Calculated properties

ZrAu2 [I4/mmm, No. 139] by r2SCAN0 => spin magnetic moment of Zr 0.31 Bohr magnetons
MgCu2-type ZrZn2 by r2SCAN+D4 => spin magnetic moment of Zr 0.70 Bohr magnetons
C15 ZrFe2 [Fd-3m, No. 227] by rVV10 => spin magnetic moment of Zr 0.37 Bohr magnetons, spin magnetic moment of Fe 1.83 Bohr magnetons; vs experiment: ordered moment = -0.32 μB (single crystal, for Zr, 4.2 K, polarized and unpolarized neutron diffraction), ordered moment = 2.11 μB (single crystal, for Fe, 4.2 K, polarized and unpolarized neutron diffraction)
L12 Zr3Al by BEEF-vdW => spin magnetic moment of Zr 0.00 Bohr magnetons
Zr2Co [I4/mcm] by r2SCAN+D4 => spin magnetic moment of Zr 0.00 Bohr magnetons, spin magnetic moment of Co 0.84 Bohr magnetons
zirconium(III) chloride (ZrCl3) [P6_3/mcm, No. 193] by rev-vdW-DF2 => spin magnetic moment of Zr 0.00 Bohr magnetons
AuBe5-type ZrNi5 [F-43m] by r2SCAN+D3 => spin magnetic moment of Zr 0.11 Bohr magnetons, spin magnetic moment of Ni 0.68 Bohr magnetons
C15 ZrCo2 [Fd-3m, No. 227] by optB86b-vdW => spin magnetic moment of Zr 0.00 Bohr magnetons, spin magnetic moment of Co 0.00 Bohr magnetons
B2 zirconium cobalt by revTPSS => spin magnetic moment of Zr 0.07 Bohr magnetons, spin magnetic moment of Co 1.15 Bohr magnetons